## wurtzite AlAs
QSGW with the vertex results
quasiparticle band gap from QSGW including vertex corrections: 2.82 eV
minimum vertical gap E_g,dir at the vertex-corrected QSGW level: 2.97 eV
experiment: AlAs (F-43m): band gap 2.16 eV (approximate); AlAs (zinc blende, F-43m): smallest direct gap 2.9 eV (photoresponse of surface barrier contact)

## CsCl-type TlCl
QSGW with the vertex results
quasiparticle band gap from QSGW including vertex corrections: 3.92 eV
minimum vertical gap E_g,dir at the vertex-corrected QSGW level: 3.92 eV
experiment: band gap 3.2 eV (cubic), smallest direct gap 3.41 eV (CsCl structure, 4.2 K, X6+ to X6-)